Simulation summary

| Compound | Space group | Functional | Remark | ω_max(Γ) [cm^-1] | lab value |
|---|---|---|---|---|---|
| Cd1 S1 | P3121, #152 | DFT-PBEsol | doubtful: the cell's symmetry or starting geometry may have kept it from a lower structure; without LO-TO splitting | 294 | Cd1 S1 (F-43m): highest zone-centre phonon = 246 cm⁻¹ (film, 4.1 nm, 100 K, in situ resonant Raman) |